SnSi5 [P3m1] / LDA (remark: without LO-TO splitting) / top zone-centre optical mode 494 cm-1
Au2Pb [Fd-3m], +3.6% biaxial strain in the (110) plane, other dimensions held / GGA-PBEsol (remark: without LO-TO splitting) / top zone-centre optical mode 154 cm-1
hcp Au [P63/mmc], +5.4% shear strain between [1-100] and [0001] / GGA-PBE (remark: without LO-TO splitting) / top zone-centre optical mode 132 cm-1
CuAgInGaO4 [P3m1] / SevenNet-0 (machine-learned potential) (remark: without LO-TO splitting) / top zone-centre optical mode 698 cm-1
Zn2PCl [P3m1] / PBE+D3 (remark: without LO-TO splitting) / top zone-centre optical mode 352 cm-1
Sn2CGe [P-4m2] / PET-OMat-S (machine-learned potential) (remark: without LO-TO splitting) / top zone-centre optical mode 450 cm-1
K2ClBr [R-3m], biaxially strained by -1% in the (0001) plane / GGA-PBEsol (remark: without LO-TO splitting) / top zone-centre optical mode 158 cm-1
Ba2CeSnO6 [P4/mmm] / MACE-MPA-0 (machine-learned potential) (remark: without LO-TO splitting) / top zone-centre optical mode 652 cm-1
zinc-blende gallium(III) antimonide / PET-OMat-S (machine-learned potential) (remark: without LO-TO splitting) / top zone-centre optical mode 212 cm-1; vs experiment: highest zone-centre phonon = 225.6 cm⁻¹ (zinc blende, Raman scattering)
diantimony tritelluride [R-3m] / PBE+D3(BJ) (remark: without LO-TO splitting) / top zone-centre optical mode 167 cm-1; vs experiment: highest zone-centre phonon = 165 cm⁻¹ (rhombohedral, Raman spectroscopy)
ilmenite-type calcium metastannate, +1% strain along [0001], no Poisson relaxation / GGA-PBEsol (remark: without LO-TO splitting) / top zone-centre optical mode 594 cm-1
Bi2SbS3 [P-3m1] / PET-OMat-S (machine-learned potential) (remark: without LO-TO splitting) / top zone-centre optical mode 209 cm-1
LiCaZn2 [F-43m] / MACE-MPA-0 (machine-learned potential) (remark: without LO-TO splitting) / top zone-centre optical mode 294 cm-1
silicon(IV) oxide [P6322], pressure: 2 GPa / Tersoff (force field) (remark: without LO-TO splitting) / top zone-centre optical mode 1266 cm-1; vs experiment: SiO2 (rutile (stishovite), P42/mnm) at ambient pressure: highest zone-centre phonon = 967 cm⁻¹ (Raman scattering)
Lu2AgTl [Fm-3m] / GGA-PBEsol (remark: without LO-TO splitting) / top zone-centre optical mode 104 cm-1
CuAu-ordered Ga2PAs [P-4m2] / GGA-PBEsol (remark: without LO-TO splitting) / top zone-centre optical mode 344 cm-1
Mg4TeSe3 [R3m] / RPBE (remark: without LO-TO splitting) / top zone-centre optical mode 316 cm-1
thortveitite-type magnesium diarsenate, biaxially strained by +3% in the (010) plane / GGA-PBE (remark: without LO-TO splitting) / top zone-centre optical mode 889 cm-1; vs experiment: unstrained Mg2As2O7 (C2/m): highest zone-centre phonon = 1006 cm⁻¹ (powder, highest infrared absorption maximum)
Cd5HgSe2Te4 [P3m1] / PET-MAD-S 1.6 (machine-learned potential) (remark: without LO-TO splitting) / top zone-centre optical mode 186 cm-1
PbSi6C4Ge3 [R3m] / MACE-MPA-0 (machine-learned potential) (remark: doubtful: it relaxed to a cell whose proportions differ from the given one's by over 8%; without LO-TO splitting) / top zone-centre optical mode 801 cm-1
InSbSe2Te [R3m], -1% biaxial strain in the (0001) plane / PBE+D3(BJ) (remark: without LO-TO splitting) / top zone-centre optical mode 191 cm-1
B2AsSb [P3m1], -2.4% (0001) biaxial strain, out-of-plane dimension fixed / GGA-PBEsol (remark: without LO-TO splitting) / top zone-centre optical mode 702 cm-1
fluorite calcium difluoride, biaxially strained by -2.4% in the (001) plane / GGA-PBEsol (remark: without LO-TO splitting) / top zone-centre optical mode 349 cm-1; vs experiment: unstrained CaF2 (fluorite, Fm-3m): highest zone-centre phonon = 323 cm⁻¹ (single crystal, 300 K, Raman spectroscopy)
Na4Br3Cl [Pm-3m], same cell size and shape as Ag4Br3Cl / PET-MAD-S 1.6 (machine-learned potential) (remark: without LO-TO splitting) / top zone-centre optical mode 195 cm-1